## Al2SeS (R3m)
PET-OMat-S+D3(BJ) (machine-learned potential) results
volume: 22.9 Å³/atom

## Co$_5$Cu$_4$Ge$_2$Sb (P3m1)
GGA-PBEsol results
volume: 12.0 Å³/atom

## W4ReMo3Sn4 (Amm2), +0.75% biaxial strain in the (100) plane
PET-MAD-S 1.6 (machine-learned potential) results
volume: 18.9 Å³/atom

## LaY4 (I4/m)
PET-OMat-S (machine-learned potential) results
volume: 33.5 Å³/atom

## manganese germanide Mn$_3$Ge (P6$_3$/mmc), at 16 GPa
SOGGA results
volume: 10.7 Å³/atom

## CaSb$_2$RuO$_6$ (R3), -4.5% uniaxial strain along [0001]
GGA-PBEsol results
volume: 13.5 Å³/atom

## magnesium gallium tin nitride MgGa$_2$SnN$_4$ (Fmm2)
GGA-PBEsol results
volume: 12.6 Å³/atom

## PuO (R-3m), +2.4% uniaxial strain along [1-100]
MACE-MPA-0 (machine-learned potential) results
volume: 15.4 Å³/atom

## calcium magnesium titanium oxide CaMgTi$_4$O$_{10}$ (Amm2), +0.5% uniaxial strain along [001]
PET-OMat-S+D3(BJ) (machine-learned potential) results
volume: 14.0 Å³/atom

## Ta5Mo (Cmmm), at 16 GPa
GGA-PBEsol results
volume: 16.1 Å³/atom

## MoF6 (Pnma), +1.5% uniaxial strain along [001]
rev-vdW-DF2 results
volume: 14.8 Å³/atom
measured: unstrained MoF6 (Pnma): volume = 14.16 Å³/atom (diffraction)

## Zr-In-Cd compound Zr$_5$In$_2$Cd (I4/mmm)
r²SCAN results
volume: 22.1 Å³/atom